Computed values

| Crystal | Symmetry | System | Functional | Remark | Result | lab value |
|---|---|---|---|---|---|---|
| Au5 Cr1 | Cmmm, #65 | under biaxial strain of -2.25% in the (001) plane | r2SCAN+rVV10 | - | calculated electronic band gap 0.00 eV | - |
| Cd1 Ge2 O8 Zn3 | R-3m, #166 | using the CdZn3Sn2O8 cell parameters | HSE06 | - | calculated lowest direct band-gap energy E_dir 2.304 eV | - |
| Ir1 P1 Zr1 | F-43m, #216 | - | PBEsol | doubtful | ε_s 22.8 | - |
| Nb1 Zn1 | P2_1/m, #11 | - | r2SCAN | - | resistivity ρ at 300 K 31.7 μΩ cm | - |
| Cd1 S3 Se1 Zn3 | Pmm2, #25 | - | PBEsol+D3(BJ)-ATM | - | CBM effective mass 0.14 mₑ | - |
| Ti2MoGa | Fm-3m | - | r2SCAN | - | mean atomic volume 15.6 Å³ per atom | - |
| Ag1 K4 O2 Rb1 Te1 | P4/mmm, #123 | - | PBEsol | - | mean atomic volume 30.0 Å³ per atom | - |
| Bi2 Ge1 O5 | Cmc2_1, #36 | under biaxial strain of +3% in the (001) plane | HISS | - | calculated lowest direct band-gap energy E_dir 4.461 eV | Bi2 Ge1 O5 (orthorhombic, Cmc21): optical gap 3.35 eV (powder, nanostructure, from absorption edge near 370 nm, nanosheet microflowers, UV-vis diffuse reflectance) |
| Ag3 Zr2 | P4/nmm, #129 | - | MACE-MPA-0 (machine-learned potential) | - | mean atomic volume 19.6 Å³ per atom | - |
| Au1 Ba2 I1 O2 | R-3m, #166 | - | optPBE-vdW | - | formation enthalpy -2.16 eV/atom | - |
| C4 Mo1 Nb1 Ta2 | P4/mmm, #123 | - | SevenNet-l3i5 (machine-learned potential) | - | c44 85.78 GPa; ν_VRH 0.311; polycrystalline longitudinal sound velocity 6.686 km s⁻¹; transverse wave speed c_T in a polycrystalline solid 3.498 km s⁻¹; θ_D^el 522.2 K | - |
| Mn2 Os1 Si1 | Pmmm, #47 | (100) in-plane biaxial strain of +2.4%, no out-of-plane cell relaxation | PBEsol | doubtful; without LO-TO splitting | highest optical phonon frequency at Γ 329 cm-1 | - |
| C1 In1 Ti3 | Cmmm, #65 | - | LDA | - | mean atomic volume 14.9 Å³ per atom | - |
| Al2 N1 P1 | P-4m2, #115 | - | r2SCAN | - | mean atomic volume 14.7 Å³ per atom | - |
| InGaSe2 | P3m1 | - | RS-DDH | - | calculated lowest direct band-gap energy E_dir 1.415 eV | - |
| In2AlGaAs2Sb2 | Pm | +3% biaxial strain in the (001) plane | r2SCAN | without LO-TO splitting | highest optical phonon frequency at Γ 314 cm-1 | - |
| Rb2 Sn1 Te4 Zn1 | I-42m, #121 | using the Rb2ZnGeTe4 cell parameters | HSE06 | - | calculated electronic band gap 1.53 eV | - |
| Ba2 N4 Ti1 Zr1 | P4mm, #99 | - | r2SCAN | - | mean atomic volume 17.1 Å³ per atom | - |
| CdP2 | Pna21 | - | r2SCAN+D3(BJ)-ATM | - | average high-frequency dielectric constant 8.759; isotropically averaged refractive index n(λ → ∞) 2.959 | CdP2 (P43212): refractive index 3.422 (single crystal, at 632.8 nm, in the basal plane, 293 K); CdP2 (tetragonal): electronic permittivity 8.1 (single crystal, in the basal plane, 300 K, infrared reflectivity oscillator fit) |
| Mg1 O6 Sr5 | C2/m, #12 | under biaxial strain of +2% in the (100) plane | PET-MAD-S 1.6+D3(BJ) (machine-learned potential) | - | mean atomic volume 16.1 Å³ per atom | - |
| Al3 Ti4 | P6/mmm, #191 | - | HSE06 | - | lowest optical phonon frequency at Γ (imaginary shown as negative) 154.9 cm-1 | - |
| As1 Be1 Li1 | P6_3mc, #186 | - | AM05 | - | mean atomic volume 13.2 Å³ per atom | As1 Be1 Li1 (P4/nmm): volume 14.57 Å³/atom (diffraction) |
| Li2LaBiS4 | P2/m | - | r2SCAN | - | hole effective mass m_h* harmonically averaged over directions 0.424 mₑ; frequency of the highest optical mode at Γ in the computed cell 274.5 cm-1 | - |
| 1T-vanadium(IV) selenide | P-3m1, #164 | - | r2SCAN+D3(BJ)+SOC | - | magnetization M 0.36 μB per atom | - |